{"compound": "ordered Hg0.5Cd0.25Zn0.25S", "space_group": "I-42m", "method": "HSE06+D3", "volume [Å³/atom]": 23.2}
{"compound": "Na2GeOS2", "space_group": "Cmc2_1", "method": "r²SCAN", "volume [Å³/atom]": 20.8}
{"compound": "Mg3V4(PO4)6", "space_group": "P-1", "method": "r2SCAN+U", "volume [Å³/atom]": 11.0}
{"compound": "SrAg3Sb2", "space_group": "C2/m", "system": "no spin", "method": "r²SCAN", "volume [Å³/atom]": 24.7}
{"compound": "CaBi2Ta2O9", "space_group": "Cmc21", "method": "r2SCAN+rVV10", "volume [Å³/atom]": 13.1, "lab value": "volume = 13.21 Å³/atom (diffraction)"}
{"compound": "V15MoC8", "space_group": "Cm", "method": "r²SCAN", "volume [Å³/atom]": 10.9}
{"compound": "BaCdAsF", "space_group": "P4/nmm", "method": "HSE06+D3", "volume [Å³/atom]": 22.3}
{"compound": "BaLaPd2Sb2", "space_group": "P-3m1", "method": "r²SCAN", "volume [Å³/atom]": 27.9}
{"compound": "ordered CdTe0.875S0.125", "space_group": "F-43m", "method": "r2SCAN+rVV10", "volume [Å³/atom]": 33.3}
{"compound": "La4Zn3Bi8", "space_group": "I-42m", "method": "r2SCAN+rVV10", "volume [Å³/atom]": 29.1}
{"compound": "Eu3Bi2S4F4", "space_group": "I4/mmm", "method": "r2SCAN+rVV10", "volume [Å³/atom]": 20.1}
{"compound": "W2Be", "space_group": "I4/mcm", "method": "r²SCAN", "volume [Å³/atom]": 13.0}
{"compound": "Ga32O47Se", "space_group": "C2", "method": "B3LYP", "volume [Å³/atom]": 10.1}
{"compound": "Li4Hf3S8", "space_group": "R-3m", "method": "r2SCAN+rVV10", "volume [Å³/atom]": 18.5}
{"compound": "Ba3Al2N4", "space_group": "Pnna", "method": "r²SCAN", "volume [Å³/atom]": 17.7}
{"compound": "KCuTe", "space_group": "P6_3/mmc", "method": "HSE", "volume [Å³/atom]": 29.3, "lab value": "volume = 28.57 Å³/atom (diffraction)"}
{"compound": "ScInSn", "space_group": "Cmcm", "method": "r2SCAN+rVV10", "volume [Å³/atom]": 22.9}
{"compound": "CdGeO3", "space_group": "C2/c", "method": "r²SCAN", "volume [Å³/atom]": 13.0, "lab value": "volume = 13.41 Å³/atom (diffraction)"}
{"compound": "Na2Ti3O7", "space_group": "P2_1/m", "method": "r²SCAN", "volume [Å³/atom]": 12.1, "lab value": "volume = 12.16 Å³/atom (diffraction)"}
{"compound": "Ce3Rh7Sb4", "space_group": "C2/m", "method": "r²SCAN", "volume [Å³/atom]": 19.6}
{"compound": "ordered HgTe0.8Se0.2", "space_group": "P3m1", "method": "r2SCAN+rVV10", "volume [Å³/atom]": 33.6}
{"compound": "BaSrInNbO6", "space_group": "F-43m", "method": "r²SCAN", "volume [Å³/atom]": 14.0}
{"compound": "CsAg", "space_group": "R-3m", "method": "r2SCAN+rVV10", "volume [Å³/atom]": 50.2}
{"compound": "Ho2Pd3Al9", "space_group": "Cmcm", "method": "r²SCAN", "volume [Å³/atom]": 16.8}
{"compound": "Zr2AsTe2", "space_group": "R-3m", "method": "LDA", "volume [Å³/atom]": 24.3}
{"compound": "YCu9Ga2", "space_group": "I4_1/amd", "method": "r²SCAN", "volume [Å³/atom]": 13.6}
{"compound": "PrNi2Si2", "space_group": "I4/mmm", "method": "r²SCAN", "volume [Å³/atom]": 15.8, "lab value": "volume = 15.72 Å³/atom (diffraction)"}
{"compound": "PdSiSe3", "space_group": "C2/m", "method": "r2SCAN+rVV10", "volume [Å³/atom]": 23.9}
{"compound": "HfSn2", "space_group": "P6_222", "method": "r²SCAN", "volume [Å³/atom]": 22.3}
{"compound": "Nb3GeN", "space_group": "Cmcm", "method": "r²SCAN", "volume [Å³/atom]": 14.5}
{"compound": "V5Ge", "space_group": "P4_2/mmc", "method": "r²SCAN", "volume [Å³/atom]": 13.3}
{"compound": "CaCrTi(PO4)3", "space_group": "R3c", "method": "r2SCAN+U", "volume [Å³/atom]": 12.7}